First-principles data

Compound, Symmetry, Case, Method, Remark, Result, measured
orthorhombic CCl₂F₃I, "Cmce, orthorhombic", -1.2% uniaxial deformation along [001], HSE06+D3(BJ), -, computed lowest direct bandgap 3.373 eV; reciprocal of the direction-averaged inverse hole effective mass 1.359 m0, -
In3GaSe4, P3m1, -, hybrid DFT (HSE06), -, computed electronic band gap 0.97 eV, -
C4H8N2O4, C2/m, -, optPBE-vdW, -, atomic volume 9.5 Å^3/atom, volume = 9.35 Å³/atom (diffraction)
orthorhombic yttrium germanide (YGe₃), "Cmcm, orthorhombic", -, hybrid DFT (HSE06), -, atomic volume 20.5 Å^3/atom, -
Nb3WFe2, P4/mmm, spins alternating (110) planes, DFT (r2SCAN), -, DOS within ~0.4 eV of E_F 0.934 states/eV per atom; largest atomic spin magnetic moment 1.875 Bohr magnetons; ΔE relative to the FM-initialized calculation 139.9 meV per Fe atom, -
orthorhombic tantalum vanadium oxide (TaVO₅), "Pmc2₁, orthorhombic", +3% equibiaxial strain in (001), LAK, -, electron effective mass 1.68 m0, -
tetragonal tin lead selenide (Sn₄PbSe₅), "I4/m, tetragonal", +1.2% uniaxial deformation along [100], PET-MAD-S 1.6 (machine-learned potential), -, atomic volume 28.0 Å^3/atom, -
orthorhombic HfSiO₄, "Pmmm, orthorhombic", -, mBJ, -, computed lowest direct bandgap 3.607 eV, -
rhombohedral cadmium zinc selenide (Cd₃ZnSe₄), "R3m, rhombohedral", -, hybrid DFT (HSE06), -, electron effective mass 0.11 m0, -
orthorhombic Ge₂H₆O₂S, "Cmcm, orthorhombic", -1.5% uniaxial deformation along [010], TPSS, -, electron effective mass 0.82 m0, -
rhombohedral La₃Au₃AsP₂H₃, "R3, rhombohedral", -, hybrid DFT (HSE06), doubtful: it includes the strain energy of another functional's geometry, formation energy per atom -0.91 eV per atom, -
HgZn3Se4, P-4m2, -, Stillinger-Weber (force field), -, frequency of the lowest Γ-point optical mode (negative values denote imaginary frequencies) 52.28 cm-1, -